Simulation summary

We ran DFT-r2SCAN on Mg<sub>3</sub>CdSe<sub>4</sub> [Pmn2<sub>1</sub>, No. 31] and found that its D<sub>calc</sub> is 3.87 g cm⁻³, its energy relative to the most stable decomposition products is 1 meV per atom and its cohesive energy E<sub>c</sub> is 3.33 eV atom⁻¹. We ran DFT-r2SCAN on FeZn2 [I4/mmm] and found that its net magnetization is 0.87 μ_B/atom. When Sr<sub>5</sub>Si<sub>2</sub>Bi [I4/mcm, No. 140] is calculated with r2SCAN+rVV10, the visible light transmittance of a film 200 nm thick is 0.00 %, the −Re(ε)/Im(ε) at a wavelength of 555 nm is 0.00, the reflectance R at λ = 555 nm is 44 % and the absolute reflectance anisotropy between polarizations at 555 nm is 2 points. When chlorotrifluoromethane (CClF<sub>3</sub>) [Cmc2<sub>1</sub>, No. 36] is calculated with rev-vdW-DF2, the V/N is 16.5 Å³ per atom. We ran DFT-r2SCAN on ZrAgZn [P6<sub>3</sub>/mmc, No. 194] and found that its V/N is 17.6 Å³ per atom. When GaAlTe<sub>2</sub> [P-6m2, No. 187] is calculated with DFT-r2SCAN, the high-frequency dielectric constant ε<sub>∞</sub> (r2SCAN) is 7.29. We ran DFT-r2SCAN on Ba2CdAs2 [Cmc21] and found that its K<sub>0</sub> is 38 GPa. We ran r2SCAN+rVV10 on a (11-22) slab of Ti<sub>2</sub>SnO<sub>6</sub> [P-31m, No. 162] and found that its surface energy per unit area is 1.40 J/m2. When Ba<sub>7</sub>Au<sub>5</sub> [C2/m, No. 12] is calculated with DFT-r2SCAN, the D<sub>calc</sub> is 6.62 g cm⁻³, the energy relative to the most stable decomposition products is 14 meV per atom, the cohesive energy E<sub>c</sub> is 3.28 eV atom⁻¹ and the total DOS at the Fermi energy is 0.64 per eV per atom. When Zr<sub>5</sub>Sb<sub>3</sub>O [P6<sub>3</sub>/mcm, No. 193] is calculated with DFT-r2SCAN, the net magnetization is 0.00 μ_B/atom. We ran AMSET without the carriers' screening of phonons (r2SCAN's bands fitted to HSE06's, with spin-orbit coupling) on Be<sub>2</sub>SnGeAs<sub>4</sub> [I-4, No. 82] and found that its Seebeck coefficient calculated with AMSET at 900 K and an electron concentration of 10¹⁹ cm⁻³ is -443 μV/K, its polar optical phonon scattering rate of electrons in the pure crystal at 900 K is 39.5 per ps, its relative contribution of polar optical phonons to electron scattering in the pure crystal at 900 K is 89 % and its σ (AMSET, n<sub>e</sub> = 10¹⁹ cm⁻³, T = 900 K) is 102 S/cm. We ran DFT-r2SCAN on Ho2IrCu [P21/m] (remark: 4f moments left out) and found that its net magnetization is 0.00 μ_B/atom. When Sc<sub>5</sub>S<sub>2</sub> [C2/c, No. 15] is calculated with DFT-r2SCAN, the net magnetization is 0.00 μ_B/atom. When the (114) surface of Ca3Bi4 [Cmcm] is calculated with DFT-r2SCAN, the surface energy per unit area is 0.43 J/m2. When Mg3CdS4 [R-3m] is calculated with HSEsol (remark: without LO-TO splitting), the highest Γ-point phonon frequency is 389 cm⁻¹. We ran r2SCAN+U on β-tungsten oxide (W<sub>10</sub>O<sub>29</sub>) and found that its formation enthalpy is -2.18 eV atom⁻¹. In experiments on W10O29 (P2/m), the formation enthalpy is -16200 kJ/mol for W20O58, or -2.15 eV/atom (monoclinic). When lithium orthoplumbate (Li<sub>4</sub>PbO<sub>4</sub>) [Cmcm, No. 63] is calculated with r2SCAN, at 300 K with vibrations, the equilibrium volume at 300 K (r2SCAN + phonons) is 11.12 Å³ per atom. In the lab, it shows a volume of 10.99 Å³/atom (diffraction). When GaAlSb2 [P-4m2] is calculated with HSEsol, the ε<sub>inf</sub> is 11.71, the frequency of the softest optical mode at the Brillouin-zone center is 64 cm⁻¹ and the ω<sub>max</sub>(Γ) with LO–TO splitting is 347 cm⁻¹. When ZrNbGa [I4/mmm] is calculated with DFT-r2SCAN, the V/N is 18.9 Å³ per atom. When CsKAg<sub>2</sub>Te<sub>2</sub> [P-3m1, No. 164] (temperature: 300, bands: hse06, carriers: holes, doping: 19) is calculated with AMSET without the carriers' screening of phonons (r2SCAN's bands fitted to HSE06's, with spin-orbit coupling), the μ<sub>h</sub> (AMSET, 300 K) is 90 cm² V⁻¹ s⁻¹, the AMSET-calculated p-type mobility at 300 K along the axis with the second-highest mobility is 132 cm² V⁻¹ s⁻¹, the relative contribution of polar optical phonons to hole scattering in the pure crystal at 300 K is 98 %, the polar optical phonon scattering rate of holes in the pure crystal at 300 K is 82.2 per ps, the AMSET carrier mobility at a p-type doping level of 10¹⁹ cm⁻³ and T = 300 K is 62 cm² V⁻¹ s⁻¹ and the p-type conductivity at p = 10¹⁹ cm⁻³ and 300 K (AMSET) is 99 S/cm. We ran DFT-r2SCAN on Y3SnSe2 [C2/c] and found that its D<sub>calc</sub> is 5.74 g cm⁻³, its energy relative to the most stable decomposition products is -3 meV per atom, its cohesive energy E<sub>c</sub> is 5.13 eV atom⁻¹ and its total DOS at the Fermi energy is 0.28 per eV per atom. We ran DFT-HSE06 on SrIr<sub>2</sub>P<sub>2</sub> [P3<sub>2</sub>21, No. 154] and found that its calculated minimum direct energy gap is 0.62 eV. When a (110) slab of MgNiAl<sub>3</sub> [P4/mmm, No. 123] (without spin polarization) is calculated with DFT-r2SCAN, the electron work function is 4.13 eV. When Ba<sub>2</sub>CuOsO<sub>6</sub> [I4/mmm, No. 139] is calculated with DFT-r2SCAN, the K<sub>0</sub> is 122 GPa. We ran r2SCAN+rVV10 on K<sub>2</sub>PtS<sub>2</sub> [Immm, No. 71] and found that its V/N is 23.6 Å³ per atom. In experiments on it, the volume is 23.82 Å³/atom (diffraction). We ran optB86b-vdW on Dy2Sc [P63/mmc] and found that its D<sub>calc</sub> is 7.34 g cm⁻³, its energy relative to the most stable decomposition products is 32 meV per atom and its total DOS at the Fermi energy is 1.37 per eV per atom. We ran PBEsol with the coupling to phonons on tetragonal yttrium disilicide and found that its electronic heat capacity coefficient γ<sub>el</sub> is 5.03 mJ/(mol K²). When a (01-12) slab of Ba<sub>3</sub>CaSi<sub>8</sub> [R32, No. 155] is calculated with DFT-r2SCAN (remark: perhaps lowered by a distortion), the surface energy per unit area is 0.79 J/m2. We ran linear response in r2SCAN on Sc2Zr3N4 [C2/m] and found that its electron-phonon mass enhancement parameter λ at the r2SCAN level is 0.51. We ran HSE06+D3 on indium monoselenide (InSe) [R3m, No. 160] and found that its formation enthalpy is -0.60 eV atom⁻¹. Experiment gives it a formation enthalpy of -118 kJ/mol (rhombohedral, 298 K). When Cs2Sb4S7 [C2/c] is calculated with r2SCAN+rVV10, the V/N is 30.1 Å³ per atom. We ran DFT-r2SCAN on NaZn2Al4 [Cmmm] and found that its formation enthalpy is -0.01 eV atom⁻¹.